{"compound": "Cu1 Na1 Se1", "space_group": "Cmcm, no. 63", "system": "under 2 GPa pressure", "method": "LDA", "calculated smallest direct gap [eV]": 1.750}
{"compound": "Mo1 Se4 W1", "space_group": "Cm, no. 8", "system": "under 4 GPa pressure", "method": "rVV10", "calculated smallest direct gap [eV]": 1.183, "measured": "Mo1 Se4 W1 (alloy, P63/mmc) at ambient pressure: smallest direct gap 1.56 eV (optical absorption at room temperature)"}
{"compound": "LaAuSe2", "space_group": "Pnnm", "system": "-1.5% biaxial strain in the (010) plane", "method": "HSE06", "calculated smallest direct gap [eV]": 2.304, "energy relative to the unstrained cell [meV/atom]": 1.516, "mean in-plane stress, positive in tension [GPa]": -0.566}
{"compound": "Hf1 O3 Sr1", "space_group": "Cmcm, no. 63", "system": "under biaxial strain of +1% in the (001) plane", "method": "TPSSh", "calculated smallest direct gap [eV]": 5.045, "measured": "Hf1 O3 Sr1 (Pnma): band gap 6.1 eV (film, spectroscopic ellipsometry)"}
{"compound": "Ag2 Cs1 K1 O4", "space_group": "C2, no. 5", "system": "under biaxial strain of -2% in the (001) plane", "method": "HSE06", "calculated smallest direct gap [eV]": 3.099}
{"compound": "Ca1 O8 Re2", "space_group": "P-3m1, no. 164", "method": "rVV10", "calculated smallest direct gap [eV]": 3.888}
{"compound": "ScInAl2N4", "space_group": "P-4m2", "method": "HSE06", "calculated smallest direct gap [eV]": 3.254, "hole mass (harmonic mean over directions) [m_e]": 0.979}
{"compound": "Cd1 Mg1 S1 Se1", "space_group": "Pmm2, no. 25", "system": "under 1 GPa pressure", "method": "AM05", "calculated smallest direct gap [eV]": 1.679}